First-principles data

Q: What does MS2 give for Bi₄Nb₃Ta (Pmm2, #25) (under 3 GPa pressure)?
A: The atomic volume is 21.9 Å³ per atom.

Q: What does PBE give for PdPtGe₂ (Pmn2₁, #31) (uniaxial strain ε = +2% along [100])?
A: The cell parameter a is 3.768 Å, the lattice parameter b is 5.772 Å, the c is 6.190 Å, the ρ_calc is 11.02 g cm⁻³, the mean nearest-neighbour (NN) spacing is 2.511 Å and the shortest Pd nearest-neighbour distance is 2.504 Å.

Q: What does optB88-vdW give for face-centered cubic Ni (ferromagnetic (111) planes stacked antiferromagnetically) (remark: doubtful: it includes the strain energy of another functional's geometry)?
A: The total energy relative to the FM-initialised calculation is 50.98 meV per Ni atom.

Q: What does GW (G0W0@PBE) give for GeSi₃ (P3m1, #156)?
A: The computed band gap E_g is 0.85 eV.

Q: What does PBE+D3(BJ) give for Pt₃TeSe₅ (P3m1, #156) (+4.5% biaxial strain parallel to (0001))?
A: The relative change in the (0001) interplanar spacing is -5.478 %.

Task: estimate the MACE-MPA-0 (machine-learned potential) result for CaCu5-type LaCo5 (P6/mmm) (+1% uniaxial strain along [1-100], other dimensions held).
Answer: total energy per atom referenced to zero strain 0.577 meV atom⁻¹ and applied uniaxial stress (σ > 0 for tension) 1.253 GPa

Q: What does PBEsol give for Nb₃Al₃N₈ (Pm, #6) (constrained to the Al₃V₃N₈ lattice)?
A: The computed band gap E_g is 1.61 eV.

Task: estimate the PBE result for MoVN₂ (P6₃/mmc, #194) (+1.6% biaxial strain parallel to (0001)).
Answer: computed band gap E_g 0.00 eV

Task: estimate the PET-OMat-S (machine-learned potential) result for CoMnSb₄ (P2/m, #10).
Answer: bulk modulus 89 GPa

Task: estimate the PBEsol result for PdTiSi₂ (P2₁/m, #11) (+2.4% (100) biaxial strain, out-of-plane dimension fixed).
Answer: near-Fermi-level density of states (DOS, window half-width ≈ 0.2 eV) 0.344 states/eV per atom, total energy per atom referenced to zero strain 15.54 meV atom⁻¹ and half-trace of the in-plane stress tensor (compression negative) 6.827 GPa

Task: estimate the LDA result for TaBiPb₂S₆ (C2/m, #12) (remark: doubtful: it includes the strain energy of another functional's geometry).
Answer: E_form -0.60 eV/atom

Q: What does PBE+U give for NbMn₃Cu₂O₈ (P6₃mc, #186)?
A: The E_form is -1.93 eV/atom.

Task: estimate the GFN1-xTB (tight binding) result for Ga₃InP₄ (R3m, #160).
Answer: atomic volume 23.1 Å³ per atom

Task: estimate the PBEsol result for Au3CuSn4 (Pmma) (+3% uniaxial strain along [001]).
Answer: near-Fermi-level density of states (DOS, window half-width ≈ 0.4 eV) 0.368 states/eV per atom

Q: What does PW91 give for VTaO₄ (Cmmm, #65) (constrained to the TaNbO₄ lattice)?
A: The computed band gap E_g is 0.00 eV.

Q: What does PBEsol give for Hf₂GeSiO₈ (I4̄, #82)?
A: The Hill shear modulus is 103.7 GPa, the Hill Young's modulus E_H is 272.7 GPa, the C11 is 442.6 GPa, the C12 is 196.3 GPa and the C13 is 150.3 GPa.

Task: estimate the PBE result for Mg2BiVN4 (I-4m2).
Answer: E_form -0.34 eV/atom

Task: estimate the PET-MAD-S 1.6+D3(BJ) (machine-learned potential) result for AsSbSTe₂ (R3m, #160).
Answer: atomic volume 27.8 Å³ per atom

Task: estimate the PBE result for GeSiN₂O (Cm, #8) (uniaxial [010] strain of +3%, laterally clamped).
Answer: mean nearest-neighbour (NN) spacing 1.742 Å, shortest Ge nearest-neighbour distance 1.799 Å and first-shell Ge bond distance (max.) 1.868 Å

Task: estimate the PET-OMat-S (machine-learned potential) result for Pd₂LaGe₃ (P6/mmm, #191).
Answer: C44 14.26 GPa, ν_VRH 0.404, polycrystalline longitudinal sound velocity 3.853 km/s, transverse wave speed c_T in a polycrystalline solid 1.545 km/s and θ_D from elastic constants 194.1 K

Q: What does PBE give for CsKSnCl6 (F-43m) (-2.4% uniaxial strain along [001])?
A: The total energy per atom referenced to zero strain is 0.581 meV atom⁻¹ and the applied uniaxial stress (σ > 0 for tension) is -0.236 GPa.

Q: What does PBE give for Al3PAsSb (P3m1)?
A: The E_form is -0.37 eV/atom.

Q: What does r2SCAN give for NiAs-type SnAu (uniaxial strain ε = -2% along [112̄0])?
A: The atomic volume is 23.0 Å³ per atom.
Experiment gives unstrained SnAu (P63/mmc) a volume of 22.35 Å³/atom (diffraction).

Task: estimate the HSE06@PBE result for orthorhombic YLaO₃ (remark: doubtful: the result may have an error that comes from the set-up or the analysis).
Answer: computed band gap E_g 7.11 eV